{"formula": "AlBN2", "sg": "P-6m2, no. 187", "case": "at 1 GPa", "xc": "MS2", "electron effective mass m* [m0]": 0.70}
{"formula": "TiPdZn2", "sg": "Fm-3m, no. 225", "xc": "r2SCAN", "average DOS within approximately ±0.2 eV of the Fermi level [states/eV per atom]": 0.478, "average Fermi velocity [10⁵ m/s]": 3.269}
{"formula": "MnP-type NiSi", "sg": "Pnma", "xc": "PBE", "lattice parameter a [Å]": 5.190, "b lattice parameter [Å]": 3.350, "unit-cell parameter c [Å]": 5.623, "ρ [g/cm³]": 5.896, "⟨d_NN⟩ [Å]": 2.288, "shortest Ni nearest-neighbour distance [Å]": 2.288, "experiment": "a = 5.178, b = 3.331 Å (orthorhombic Pnma, Pnma setting, powder XRD, on the paper's own axes), density 5.92 g/cm³ (orthorhombic, theoretical density)"}
{"formula": "Ga3As2Sb", "sg": "Imm2, no. 44", "xc": "PBEsol", "Debye temperature from elastic constants [K]": 300.6}
{"formula": "Ta2O5", "sg": "Cmmm", "case": "+1% biaxial strain in the (100) plane", "xc": "HSE06@PBE", "calculated electronic band gap [eV]": 3.98, "experiment": "unstrained Ta2O5 (phase not stated): band gap 3.9 eV"}
{"formula": "vanadium(II) chloride", "sg": "C2/m, no. 12", "case": "+3% shear strain between [010] and [001]", "xc": "LDA", "maximum site-projected spin moment [μ_B]": 2.739, "strain energy [meV/atom]": 0.655, "σ_shear [GPa]": 0.378}
{"formula": "ordered PbSe0.6Te0.4", "sg": "C2/m, no. 12", "case": "+1% biaxial strain in the (001) plane, other dimensions held", "xc": "PBEsol", "calculated direct band gap [eV]": 0.426}
{"formula": "BaSr2Ta3O9", "sg": "Cmmm, no. 65", "xc": "TPSS", "calculated electronic band gap [eV]": 0.00}